Simulation summary

At the WC level, the Pb$_{Al}$ defect (site 3 of 4) in GaAlP$_2$ (P3m1) (1 in 16) (remark: doubtful: it includes the strain energy of another functional's geometry) shows an energy of substitution of 2.57 eV.

At the B1WC level, copper(I) tetracyanoborate (P$\bar{4}$3m) shows a calculated band gap E$_g$ of 4.75 eV.

According to PET-OMat-S (machine-learned potential), PbCdSn$_2$Te$_3$Se (Pmmm) (remark: doubtful: the cell and its end members may not have kept one structure) has a formation energy referenced to the Pmmm phases of PbCdSn$_2$Se$_4$ and PbCdSn$_2$Te$_4$ of 9.761 meV per atom.

At the MACE-MPA-0 (machine-learned potential) level, In$_4$Ga$_2$ScAlO$_{12}$ (P1) shows a G$_H$ of 26.96 GPa, a polycrystalline Young's modulus (Hill) of 71.89 GPa, an ω$_{max}$(Γ) of the simulation cell of 697.4 cm-1, a formation energy referenced to the P1 phases of In$_2$GaAlO$_6$ and In$_2$GaScO$_6$ of 5.502 meV per atom, a polycrystalline Poisson's ratio ν (Hill average) of 0.333 and a longitudinal wave velocity of the polycrystalline aggregate of 4.361 km s⁻¹.

According to SCAN, AgGaSSe (I2$_1$2$_1$2$_1$) has a calculated widest gap in the density of states around E$_F$ of 1.120 eV and a calculated energy gap between occupied and unoccupied states of 1.120 eV. In the lab, AgGaSSe (alloy, I-42d) shows a band gap of 2.33 eV (nanostructure, UV-vis absorption edge extrapolation).

According to TM, a two-dimensional structure of PtTeSe$_4$ (P$\bar{1}$) (3 layers) has a calculated band gap E$_g$ of 0.32 eV.

According to r²SCAN+rVV10, a two-dimensional structure of CoC$_4$N$_2$H$_4$Cl$_2$ (Cmmm) (2 layers) (remark: doubtful: the run may have ended in a false, metastable or unconverged electronic or spin state) has a calculated band gap E$_g$ of 0.85 eV.

At the DFT-r2SCAN level, the (100) face of YFeCrSi$_2$ (I$\bar{4}$m2) (7.7 Å film) (remark: doubtful) shows a γ$_{surf}$ of 2.00 J m⁻².

According to DFT (LDA), Zr$_2$CoNiBi$_2$ (P$\bar{4}$m2) has a volume per atom of 19.2 Å^3/atom.

At the DFT-PBEsol level, the K$_{i}^{0}$ defect in KBaVF$_6$ (P3m1) (27-atom cell, from the pure elements) shows an E$_f$ of 1.63 eV.

According to DFT-HSE06, Ba$_2$Ta$_2$O$_7$ (C2/m) has an a of 7.929 Å, a b-axis lattice constant of 10.59 Å and a c of 5.509 Å.

At the DFT-HSE06 level, Ni substituting for Ag (site 1 of 2) in 4H-Ag (P63/mmc) (1 in 36) shows a density of states within about 0.4 eV of the Fermi energy of 0.243 states/eV per atom.

According to DFT-PBEsol, the V$_{Ti}^{0}$ defect (8-fold site) in Ti$_5$WMn$_4$ (P4/mmm) (40-atom cell, from the pure elements) has an E$_f$ of 4.49 eV.

At the HISS level, the (010) face of Rh$_3$CuZn$_2$ (Cmmm) (12.6 Å film) shows a density of states within about 0.2 eV of the Fermi energy of 0.480 states/eV per atom.

At the r²SCAN+rVV10 level, a neutral Ni vacancy (4-fold site) in NiSiO3 (C2/c) (40-atom cell) shows a total magnetization of the cell of 16 μ_B and a largest local spin magnetic moment μ$_{spin}$ of 1.961 μ_B.

According to DFT-PBEsol, Ba$_2$PdSe (R$\bar{3}$m) has a softest optical mode frequency at q = 0 (negative if unstable) of 67.45 cm-1.

At the DFT-r2SCAN level, the (100) face of YBiV$_2$O$_8$ (I$\bar{4}$m2) (7.2 Å film) shows a γ$_{surf}$ of 0.49 J m⁻².

At the r²SCAN+rVV10 level, AgCl$_4$ (C2/m) shows a formation energy from the elements of -0.34 eV/atom.

According to WC, PdIn$_3$ (Cmcm) has a density of states within about 0.4 eV of the Fermi energy of 0.359 states/eV per atom.

At the DFT-PBEsol level, the (11$\bar{2}$0) face of InGa$_3$N$_2$As$_2$ (R3m) (7.2 Å film) shows an E$_{vac}$ − E$_{VBM}$ of 4.94 eV.

At the r²SCAN+SOC level, Co$_2$HfSi$_2$ (I4/mmm) shows a density of states within about 0.4 eV of the Fermi energy of 0.476 states/eV per atom.

According to DFT-r2SCAN, Sc$_6$AsS$_5$ (C2/m) has an a of 6.437 Å, a b-axis lattice constant of 11.14 Å, a c of 6.441 Å, a ρ$_{calc}$ of 3.849 g cm⁻³, an average nearest-neighbor distance of 2.616 Å and a conventional unit cell angle β of 109.5 °.

At the r²SCAN+SOC level, the (110) face of NbW$_2$Mo (Fm$\bar{3}$m) (4.5 Å film) shows a work function of 4.48 eV.

At the DFT-PBEsol level, the As$_{Si}$ defect (3-fold site) in Hf$_3$Ni$_2$Si$_4$ (C2/m) (1 in 12) shows a density of states within about 0.4 eV of the Fermi energy of 0.380 states/eV per atom.